Simulation summary

Calculations on Ag2BiIn3 in Fmm2 with PET-OMat-S (machine-learned potential) yield a volume of 24.9 Å³ per atom.

With GGA-PBEsol, we obtain for CoCu3 in Cmmm a volume of 11.1 Å³ per atom.

With r²SCAN, we obtain for AsHf2Mg2Sb in Cmcm (+1% biaxial strain in the (001) plane) a volume of 21.9 Å³ per atom.

Calculations on InPtTi in P-62m with MACE-MPA-0 (machine-learned potential) yield a volume of 18.0 Å³ per atom.

Calculations on FePt3 in I4/mmm (-1.5% biaxial strain in the (001) plane) with HSE yield a volume of 14.6 Å³ per atom. Measurements on unstrained FePt3 (Pm-3m) find a volume of 14.42 Å³/atom (diffraction).

With EAM (force field), we obtain for Co2Cu in I4/mcm a volume of 12.1 Å³ per atom.

Calculations on NiO3Ti in R32 (-3% biaxial strain in the (0001) plane) with r²SCAN (remark: not the ground state) yield a volume of 9.7 Å³ per atom. Experimentally, unstrained NiO3Ti (R-3) has a volume of 10.08 Å³/atom (diffraction).

Calculations on rhombohedral Bi2Te3 (+1.6% uniaxial strain along [0001]) with r2SCAN+D3(BJ) yield a volume of 35.3 Å³ per atom. Experiment gives unstrained Bi2Te3 (R-3m) a volume of 33.95 Å³/atom (diffraction).